[HSE06] tetragonal aluminum orthoarsenate (I-4): theoretical band gap = 6.64 eV
[HSE06] rock-salt CdS (Fm-3m): volume = 20.3 Å³ per atom [measured: CdS (F-43m): volume = 24.81 Å³/atom (diffraction)]
[RPBE] monoclinic CoAsP (P21/c), (100) surface: adsorption energy of N by RPBE = 1.47 eV
[r²SCAN] tetragonal ZrGe2O6 (P42/mnm), neutral O-site vacancy: change of the net moment by a vacancy = 0.00 μB
[r2SCANh] tetragonal Cu15NaP16N32 (I-4): theoretical band gap = 3.04 eV
[r²SCAN] orthorhombic Mg16Sr7TlO24 (Fmmm): net moment = 0.00 μB per atom
[r2SCAN+rVV10] tetragonal ordered Cd0.2Zn0.8Se (I-4m2): volume = 23.6 Å³ per atom
[r2SCAN, with faces that a learned potential relaxed and DFT didn't] C49 hafnium disilicide: formation energy of a 5 nm particle, from slabs that a learned potential relaxed and DFT didn't = -0.326 eV per atom
[r2SCAN+rVV10] monoclinic SnMgNa2Te4 (C2): volume = 32.7 Å³ per atom
[r2SCAN+rVV10] tetragonal Cu3GeSe4 (I-42m): energy of formation = -0.30 eV per atom
[r2SCAN+rVV10] trigonal Al3Pt2 (P-3m1): shear modulus = 87 GPa, Young's modulus = 223 GPa
[r²SCAN] olivine-type Mg2SiSe4: density = 3.97 g/cm³, energy above competing phases = -18 meV/atom, cohesive energy = 3.69 eV/atom